First-principles data

| formula | space group | case | theory | remark | result | experimental value |
|---|---|---|---|---|---|---|
| In4ZrTe4 | P-1 | +2% axial strain in the [001] direction | DFT-PBEsol | - | calculated band gap Eg 0.00 eV | - |
| YAgTe2 | C2/m | - | LAK | - | cell volume per atom 33.5 Å3/atom | - |
| EuNiSn3 | I4mm | under biaxial strain of -0.8% in the (001) plane | DFT-PBEsol | - | density of states within about 0.2 eV of the Fermi energy 0.542 states/eV per atom; spin polarization around the Fermi energy 40.23 %; maximum atom-resolved spin moment 6.565 μ_B; strain-induced change in total energy 1.178 meV atom⁻¹; mean biaxial stress (tension positive) -0.976 GPa | - |
| Pb2ScBiO6 | Fm-3m | - | SevenNet-0 (machine-learned potential) | - | cell volume per atom 14.6 Å3/atom | - |
| TaMnNi5Rh | Pmmm | - | DFT-PBEsol | - | cell volume per atom 11.8 Å3/atom | - |
| TaCr8 | I4/mmm | - | PET-OMat-S (machine-learned potential) | - | C44 87.07 GPa; νH 0.288; longitudinal sound velocity vl (polycrystalline) 6.283 km s⁻¹; polycrystalline transverse sound velocity 3.428 km s⁻¹; Debye temperature ΘD from the average sound velocity 492.7 K | - |
| Sc3Hf2TaCo6 | Cmmm | - | SevenNet-l3i5 (machine-learned potential) | - | bulk modulus B 132 GPa | - |
| Pt3Cu7 | Cm | - | EAM (force field) | - | lowest Γ-point phonon frequency excluding acoustic modes (imaginary reported as negative) 66.56 cm-1 | - |
| RePtS3Se | P3m1 | - | DFT (LDA) | doubtful: it includes the strain energy of another functional's geometry | formation energy per atom -0.32 eV per atom | - |
| NaTaF6 (sodium hexafluorotantalate) | Fm-3m | under biaxial strain of +2% in the (111) plane | PET-OMat-S+D3(BJ) (machine-learned potential) | - | strain-induced change in total energy 1.100 meV atom⁻¹; mean biaxial stress (tension positive) 0.473 GPa | - |
| CuAgC4N6 | Amm2 | under biaxial strain of -1% in the (001) plane | PET-OMat-S (machine-learned potential) | doubtful: it relaxed to a cell whose proportions differ from the given one's by over 8% | strain-induced change in total energy 0.230 meV atom⁻¹; mean biaxial stress (tension positive) -0.232 GPa | - |
| ordered Sn1.5Si1.5N4 | C2 | +1% axial strain in the [001] direction | DFT-HSE06 | - | unit-cell parameter a 9.713 Å; b-axis length 6.993 Å; length of lattice vector c 6.821 Å; calculated density 5.454 g/cc; mean NN distance 1.796 Å; minimum first-shell coordination distance d_min of Si 1.703 Å | - |
| Ga2AlB2As5 | P1 | - | DFT-HSE06 | - | calculated band gap Eg 1.18 eV | - |
| MnTe5 | Cmmm | - | DFT-r2SCAN | not the ground state | calculated band gap Eg 0.00 eV | - |
| ordered ZnGeP0.5As1.5 | Amm2 | - | PET-OMat-S (machine-learned potential) | - | polycrystalline transverse sound velocity 2.523 km s⁻¹; Debye temperature ΘD from the average sound velocity 294.4 K | - |
| Y2Au2In | P4/mbm | - | DFT-PBEsol | - | density of states within about 0.2 eV of the Fermi energy 0.665 states/eV per atom | - |
| K2SnI6 | P2_1/c | - | r2SCAN+D3(BJ) | - | calculated minimum direct band gap 1.172 eV | - |
| ordered PbS0.25Se0.25Te0.5 | P2/m | - | PET-OMat-S (machine-learned potential) | - | cell volume per atom 31.9 Å3/atom | - |
| Cs3TeO3F3 | R3 | - | DFT-r2SCAN | - | VRH shear modulus G 12.52 GPa; Young's modulus (Voigt–Reuss–Hill average) 33.37 GPa; C11 50.00 GPa; C12 25.89 GPa; C13 27.36 GPa | - |
| Cd3Zn3SeTe5 | P2/m | at 6 gigapascals | PBEsol+D3(BJ) | - | calculated band gap Eg 0.00 eV | - |
| A15 Zr3Au | - | under biaxial strain of +3% in the (111) plane | DFT-r2SCAN | - | calculated band gap Eg 0.00 eV | unstrained Zr3Au (Pm-3n): band gap 0 eV (a metal, no gap) |
| Ca2HgO3 | P-3m1 | - | DFT-PBEsol | without LO-TO splitting | highest Γ-point phonon frequency 459 cm-1 | - |
| Ni3AlSn2 | P4/mmm | at 2.5 gigapascals | DFT-HSE06 | - | calculated band gap Eg 0.00 eV | - |
| MoCo4Al5 | P4/mmm | under biaxial strain of -1.2% in the (001) plane | DFT-HSE06 | - | density of states within about 0.2 eV of the Fermi energy 0.296 states/eV per atom; strain-induced change in total energy 4.510 meV atom⁻¹; mean biaxial stress (tension positive) -5.099 GPa | - |
| VPd6In | P4/mmm | - | optB88-vdW | doubtful: it includes the strain energy of another functional's geometry | formation energy per atom -0.35 eV per atom | - |
| FeSn (iron monostannide) | P6/mmm | cell parameters taken from FeGe | DFT (LDA) | - | magnetic moment per atom 0.54 Bohr magnetons per atom | - |
| Sc5Al3 | P4/mmm | - | AM05 | - | density of states within about 0.2 eV of the Fermi energy 0.821 states/eV per atom | - |
| SrPbMgH6 | P3m1 | - | TM | - | calculated minimum direct band gap 2.423 eV | - |
| Ag5Mn2Sb | I4mm | - | SevenNet-0 (machine-learned potential) | doubtful: it relaxed to a cell whose proportions differ from the given one's by over 8% | formation energy per atom 0.17 eV per atom | - |
| Sc3Pd2Ga4 | P-6 | - | DFT-PBEsol | - | bulk modulus B 110 GPa | - |
| MnRuCo3Ni3 | Amm2 | - | PET-OMat-S (machine-learned potential) | without LO-TO splitting | highest Γ-point phonon frequency 267 cm-1 | - |
| ordered In0.75Ga0.25P0.25As0.75 | Cm | - | GW (G0W0 from r2SCAN) | - | calculated band gap Eg 0.63 eV | - |